DFT results

DFT-PBE gives zinc blende boron phosphide a K0 of 162 GPa. When BP (F-43m) is measured, the bulk modulus is 173 GPa (zinc blende, elastic measurements).
DFT-PBEsol gives MgScGaO4 (space group R3m) a conduction-band effective mass of 0.41 m_e.
PBE+D3(BJ) predicts that SnS2 (space group Fd-3m) has a crystal density of 4.380 g cm⁻³, a mean nearest-neighbor separation of 2.580 Å, a cell parameter a of 10.35 Å and a min. NN distance for Sn of 2.580 Å. Measurements on SnS2 (hexagonal, P-3m1) find a density of 4.5 g/cm³.
DFT-PBE predicts that Li2VSe2 (space group P-4m2) (P-4m2 order with 33% unlike pairs) has a magnetic moment of 0.60 Bohr magnetons per atom.
PW91 predicts that MgZnO2 (space group P3m1) (remark: doubtful: it includes the strain energy of another functional's geometry) has a total energy with respect to the R3m structure of -20.87 meV atom⁻¹.
MACE-MPA-0 (machine-learned potential) gives TaV3C4 (space group P-6m2) a modulus of rigidity (Hill average) of 55.01 GPa, a Young's modulus (Voigt–Reuss–Hill average) of 152.5 GPa, an elastic modulus C11 of 258.8 GPa, an elastic modulus C12 of 232.1 GPa, an elastic modulus C13 of 125.5 GPa and an elastic modulus C33 of 566.8 GPa.
SevenNet-0 (machine-learned potential) gives Y4ZnP4O (space group P-43m) an average volume per atom of 20.7 Å³/atom.
PET-OMat-S (machine-learned potential) predicts that Ti2Se3Te (space group P3m1) (remark: doubtful: it includes the strain energy of another functional's geometry) has a formation energy from the elements of -0.89 eV/atom.
DFT-PBE predicts that HgCdSeTe (space group Pmm2) (remark: without LO-TO splitting) has a highest optical phonon frequency at Γ of 157 cm⁻¹.
DFT-r2SCAN predicts that PtCu3 (space group Pm-3m) (remark: doubtful) has an average band velocity magnitude at EF of 6.477 10⁵ m/s.
PET-OMAD-S+D3(BJ) (machine-learned potential) gives Ga2AlAs3 (space group P3m1) (+1.6% biaxial strain in the (0001) plane) (remark: without LO-TO splitting) a highest optical phonon frequency at Γ of 364 cm⁻¹.
DFT-PBE gives a sheet of GeSb2SeTe3 (remark: doubtful) an ionization energy of 4.37 eV.
GFN1-xTB (tight binding) gives CuAu-ordered Ga2PAs (space group P-4m2) a min. optical phonon freq. at Γ (imag. as negative) of 75.26 cm⁻¹.
DFT-r2SCAN gives CsYHgSe3 (space group Cmcm) (+2% biaxial strain in the (001) plane, other dimensions held) a mean nearest-neighbor separation of 2.878 Å, a shortest Hg–neighbor distance in the first coordination shell of 2.601 Å and a maximum distance from Hg to its first-shell neighbors of 2.772 Å.
PBE+D3(BJ) predicts that In4Te2SeS (space group P3m1) has an average volume per atom of 31.6 Å³/atom.
DFT-PBE gives TiWRuAg (space group P4mm) a formation energy from the elements of 0.04 eV/atom.
PET-MAD-S 1.6 (machine-learned potential) gives WMo4As4P (space group Cm) (under biaxial strain of +0.8% in the (001) plane) an average volume per atom of 16.0 Å³/atom.
PBEsol+D3(BJ) gives soda ash (space group C2/m) (under biaxial strain of -0.75% in the (001) plane) an average volume per atom of 10.9 Å³/atom. As measured, unstrained Na2CO3 (C2/m) has a volume of 11.52 Å³/atom (diffraction).
DFT-PBEsol predicts that Zr2TiVSi8 (space group P2) has a ⟨d⟩ from the V site to its 10 NNs of 2.689 Å.
SevenNet-0 (machine-learned potential) gives LaAlO3 (space group Imma) (at 4 GPa) an average volume per atom of 10.9 Å³/atom. Experimentally, LaAlO3 (Pm-3m) at ambient pressure has a volume of 11.08 Å³/atom (diffraction).
DFT-PBEsol predicts that CrFeCu4Ge2 (space group R-3m) has an average volume per atom of 12.7 Å³/atom.
rev-vdW-DF2 gives WHf2TiS5Se3 (space group Pm) (remark: doubtful: it includes the strain energy of another functional's geometry) a formation energy from the elements of -1.19 eV/atom.
PW91 predicts that Na3LiI4 (space group P-43m) has an elastic modulus C44 of 3.64 GPa.
optB88-vdW gives AuCuSn2 (space group P-3m1) a K0 of 74 GPa.
SevenNet-l3i5 (machine-learned potential) gives Os2BSb (space group P21) (remark: doubtful: it relaxed to a cell whose proportions differ from the given one's by over 8%) a formation energy from the elements of 0.15 eV/atom.
HSEsol predicts that PZT 50/50 (space group I4mm) (under biaxial strain of -2% in the (100) plane) has a calculated bandgap of 3.54 eV.
HSE03 gives Cs2SnBrClI4 (space group I4mm) a calculated bandgap of 1.11 eV.
DFT-r2SCAN predicts that V2SSe3 (space group P3m1) (using the Nb2SSe3 cell parameters) has a calculated bandgap of 0.00 eV.
DFT-PBEsol gives Pb2SnTiO6 (space group R3m) a crystal density of 8.676 g cm⁻³, a mean nearest-neighbor separation of 2.070 Å, a cell parameter a of 5.666 Å, a c lattice constant of 13.98 Å and a min. NN distance for Pb of 2.464 Å.
PET-OMat-S+D3(BJ) (machine-learned potential) gives Cu2ZnSnSe4 (space group I-42m) (-1.5% biaxial strain in the (100) plane) a strain energy of 2.075 meV atom⁻¹ and a direction-averaged in-plane stress σip (positive for tension) of -0.970 GPa.
DFT-PBEsol predicts that L10 CoPt (space group P4/mmm) (under 3 GPa pressure) has a magnetic moment of 1.09 Bohr magnetons per atom. As measured, CoPt (P4/mmm) at ambient pressure has a net moment of 1.2 μB/atom.
MACE-MPA-0 (machine-learned potential) gives HfZr2Nb2N5 (space group R3m) (+1% [0001] uniaxial strain, lateral dimensions fixed) a strain energy of 1.399 meV atom⁻¹ and a uniaxial stress (tension positive) of 3.854 GPa.